Measurements on unstrained YPt3 (Pm-3m) find a volume of 16.84 Å³/atom (diffraction). When L12 YPt3 in Pm-3m (-1% biaxial strain in the (001) plane) is calculated with DFT-PBEsol, the mean atomic volume is 16.6 Å^3/atom.

Measurements on BaSe (B1, Fm-3m) at ambient pressure find a density of 5.02 g/cm³. Measurements on BaSe (NaCl type, Fm-3m) at ambient pressure find a = 6.593 Å (298 K). We ran DFT-PBEsol on rock-salt BaSe in Fm-3m (pressure: 1.5 GPa) and found that its cell parameter a is 6.475 Å, its volumetric mass density is 5.292 g/cc, its mean nearest-neighbour distance is 3.238 Å, its smallest first-neighbour distance of selenium is 3.238 Å, its longest Se bond length in the first coordination shell is 3.238 Å and its volume strain εV is -3.384 %.

We ran optB86b-vdW on RhAl in P3m1 and found that its mean atomic volume is 14.5 Å^3/atom.

When AgCuSi in P6_3/mmc is calculated with DFT-PBE, the mean atomic volume is 15.2 Å^3/atom.

We ran DFT-PBEsol on IrCu in P4/mmm and found that its mean atomic volume is 12.9 Å^3/atom.

When Al3P2As in P3m1 is calculated with PET-OMAD-S (machine-learned potential) (remark: without LO-TO splitting), the highest Γ-point phonon frequency is 428 1/cm.

Measurements on C (Fd-3m) at ambient pressure find a volume of 5.67 Å³/atom (303 K, diffraction). When cubic diamond (C) (pressure: 4 GPa) is calculated with DFT-PBEsol, the mean atomic volume is 5.6 Å^3/atom.

We ran DFT-PBE on ZnHgTe2 in P-4m2 and found that its mean atomic volume is 33.0 Å^3/atom.